Calculated properties

Compound  Space group  Case  measured  Method  Result
SrMg15C8  F-43m  -  -  r2SCANh  cell volume per atom 14.0 Å3/atom
ScSi2 (scandium disilicide)  Cmcm  -  ScSi2 (P6/mmm): volume = 14.97 Å³/atom (diffraction)  r²SCAN  cell volume per atom 16.8 Å3/atom
MnMo2Te4  C2/m  -  -  r2SCAN+rVV10  net magnetic moment μ 0.00 μB per atom
RbPt2Se3  R-3m  -  -  r2SCAN+rVV10  formation energy per atom -0.73 eV atom⁻¹
TaNi6Al  P63/mmc  interstitial Ga  -  r²SCAN  relaxation volume of one Ga interstitial 22.2 Å3; change in total magnetization of the cell upon insertion of one Ga atom 0.00 μB
KCo2In9  P6/mmm  -  -  r2SCAN+rVV10  area fraction of {0001} facets in the Wulff shape 2 %
Ag2InAlSe4  I-4  -  -  HSE06  computed E_g (direct) 1.60 eV; computed fundamental gap including spin–orbit effects 1.54 eV; crystal density 5.28 g/cm3; E_hull (compound itself excluded from the hull) 1 meV per atom
Zr3MoN6  Cmc21  -  -  r²SCAN  formation energy per atom -1.38 eV atom⁻¹
orthorhombic dibarium silicate  Pnma  -  -  r2SCAN+rVV10  electron effective mass for density of states calculations 0.71 m0; m*_DOS,h 11.27 m0; minimum CB to CB+1 separation ΔE_min around the CBM 0.19 eV; minimum directional electron effective mass 0.59 m0; heaviest principal electron mass 0.98 m0; splitting between the spin-up and spin-down conduction band minima 0.00 eV
Zr15SiO32  P1  -  -  HSE06  computed bandgap 5.44 eV
LiGa3As2Te2  P-4m2  -  -  r²SCAN  net magnetic moment μ 0.00 μB per atom
MgB7 (magnesium heptaboride)  Imma  -  -  DD-r2SCANH  excess of the smallest direct bandgap over the fundamental bandgap at the DD-r2SCANH level 0.32 eV
LiMgVO4  Cmcm  -  band gap = 3.43 eV (powder, UV-Vis diffuse reflectance)  HSE06  computed bandgap 5.04 eV
NiRh2  I4/mmm  -  -  r²SCAN  computed bandgap 0.00 eV
Mg2SnSiP4  I-4  -  -  HSE06  net magnetic moment μ 0.00 μB per atom
hexagonal diamond Si  P63/mmc  (11-20) surface  Si (Fd-3m): surface energy = 1.23 J/m² ({111} implied)  r²SCAN  surface energy γ 1.45 J/m^2
Nb3AlC (130)  Cmcm  -  -  PBEsol  surface energy γ 2.41 J/m^2
GaAlSe3  Cc  -  -  TASK  computed bandgap 2.59 eV
Cu2CdSnSe3S  Cm  -  -  the study of doping limits (r2SCAN, against HSE06's band edges)  n-type doping limit below the CBM 0.05 eV; Fermi-level limit for hole doping, measured upward from the top of the valence band 0.13 eV; larger of the n-type and p-type doping limits 0.13 eV
TbSeI  Pmmn  H_i  -  r2SCAN+rVV10, against HSE06's band edges  formation energy of H_i⁺ at the VBM 0.32 eV
La5PSe4  R-3m  -  -  r2SCAN+rVV10  net magnetic moment μ 0.00 μB per atom
BaLu2Se4  Pnma  -  -  DD-r2SCANH with spin-orbit coupling  excess of the smallest direct bandgap over the fundamental bandgap at the DD-r2SCANH level 0.00 eV
K2HfO3  P63/mcm  -  -  HSE06  computed bandgap 5.92 eV
Cu3Sn4  C2/m  -  -  r²SCAN  modulus of rigidity (G) 29 GPa; Young's modulus 78 GPa